Simulation summary

Q: What does SevenNet-l3i5 (machine-learned potential) give for Na2NiBr5 (I4mm) (remark: doubtful: it relaxed to a cell whose proportions differ from the given one's by over 8%)?
A: The cell volume per atom is 32 Å³ per atom.

Task: estimate the PET-OMat-S (machine-learned potential) result for BaNiGa (P-6m2).
Answer: cell volume per atom 26 Å³ per atom

Task: estimate the SevenNet-l3i5 (machine-learned potential) result for MoRhV6 (No. 65).
Answer: cell volume per atom 14 Å³ per atom

Task: estimate the vdW-DF3-opt1 result for ordered In0.6Al0.4As (No. 160) (+1.5% uniaxial strain parallel to [0001]).
Answer: cell volume per atom 26 Å³ per atom

Q: What does HISS+SOC give for ordered Cs0.5K0.5AgO2 (No. 5)?
A: The cell volume per atom is 23 Å³ per atom.

Task: estimate the r²SCAN result for ordered Zn0.25Cd0.75S0.5Te0.5 (No. 8).
Answer: cell volume per atom 28 Å³ per atom

Task: estimate the HSE06 result for CsNaPRb (No. 186).
Answer: cell volume per atom 38 Å³ per atom

Q: What does LDA give for InMg2Sr (No. 216)?
A: The cell volume per atom is 25 Å³ per atom.

Task: estimate the MACE-MPA-0 (machine-learned potential) result for ordered Ta0.5Nb0.5GeSi (No. 12).
Answer: cell volume per atom 16 Å³ per atom

When C2MgNa2O6 (R-3) is measured, the volume is 10.52 Å³/atom (diffraction).
Q: What does TPSS give for eitelite C2MgNa2O6?
A: The cell volume per atom is 11 Å³ per atom.

As measured, ZnSiO3 (C2/c) has a volume of 11.05 Å³/atom (diffraction).
Task: estimate the MACE-MPA-0+D3(BJ) (machine-learned potential) result for ZnSiO3 (zinc metasilicate) (No. 38).
Answer: cell volume per atom 13 Å³ per atom

Q: What does HSE06 give for Br4Cu2Zn (No. 111) (pressure: 3 GPa)?
A: The cell volume per atom is 24 Å³ per atom.